DFT results

| compound | space group | system | theory | remark | result | observed |
|---|---|---|---|---|---|---|
| AlIn | P4/mmm | +4.5% uniaxial strain along [001] | r²SCAN | doubtful | average Fermi velocity 14.78 10⁵ m/s; energy difference ΔE with respect to the unstrained lattice 8.067 meV/atom | - |
| Ga8Se7S | P3m1, trigonal | - | PBE+D3(BJ) | - | volume per atom 24.0 Å³/atom | - |
| Mg3P2 | P-3m1, trigonal | +0.5% equibiaxial strain in (0001) | GGA-PBEsol | - | energy difference ΔE with respect to the unstrained lattice 0.446 meV/atom; half-trace of the in-plane stress tensor (compression negative) 0.745 GPa | - |
| ScAlN2 | P3m1 | on the lattice of GaAlN2 | GGA-PBEsol | - | lowest optical phonon frequency at Γ (imaginary shown as negative) 78.19 cm⁻¹ | - |
| rock-salt GeSe | - | - | GGA-PBEsol | - | bulk modulus B 67 GPa | GeSe (Pnma): bulk modulus 37.9 GPa |
| AuGa3 | Pm-3n, cubic | at 10 gigapascals | GGA-PBE | - | volume per atom 16.5 Å³/atom | - |
| cubic BaF2 | Fm-3m | -1% biaxial strain in the (110) plane | HSE06@PBE | - | calculated lowest direct band-gap energy E_dir 8.764 eV | unstrained BaF2 (fluorite, Fm-3m): smallest direct gap 11.0 eV (single crystal, Γ15-Γ1 interband transition, above exciton peak, reflection spectra) |
| ZrTi2O | Cmmm, orthorhombic | - | TPSS | - | density of states N(E) averaged over approximately E_F ± 0.2 eV 0.698 states/eV per atom | - |
| HfPtS2Se2 | Pm, monoclinic | - | PET-OMat-S+D3(BJ) (machine-learned potential) | - | volume per atom 21.1 Å³/atom | - |
| HfSiC2 | Cm, monoclinic | -2% equibiaxial strain in (001) | PET-MAD-S 1.6 (machine-learned potential) | - | volume per atom 11.6 Å³/atom | - |
| ZrW2N3 | P-3m1, trigonal | - | optB88-vdW | - | calculated bandgap 0.00 eV | - |
| CdZnSe2 | P-4m2, tetragonal | - | GGA-PBEsol | without LO-TO splitting | maximum zone-center phonon frequency (no LO-TO splitting) 202 cm⁻¹ | - |
| Ta4WC5 | I4/m, tetragonal | +4.5% [001] uniaxial strain | GGA-PBE | - | calculated bandgap 0.00 eV | - |
| rock-salt SrSe | - | +1% equibiaxial strain in (001) | GGA-PBEsol | - | lowest optical phonon frequency at Γ (imaginary shown as negative) 127.0 cm⁻¹; direction-averaged optical dielectric constant 5.359; long-wavelength refractive index n_∞ averaged over polarisation directions 2.315; Δn (n_e − n_o) 0.006 | unstrained SrSe (Fm-3m): refractive index 2.22 (at 589 nm); unstrained SrSe (rock salt (B1), Fm-3m): electronic permittivity 4.33 |
| Al4HfZrC5 | R3m, rhombohedral | -1.6% equibiaxial strain in (0001) | GGA-PBE | - | relative change in the (0001) interplanar spacing 0.681 % | - |
| ScAuGa | P63mc, hexagonal | (0001) biaxial strain, ε_∥ = +1.6%, ε_⊥ = 0 | GGA-PBE | - | density of states N(E) averaged over approximately E_F ± 0.2 eV 0.721 states/eV per atom; energy difference ΔE with respect to the unstrained lattice 7.782 meV/atom; half-trace of the in-plane stress tensor (compression negative) 4.138 GPa | - |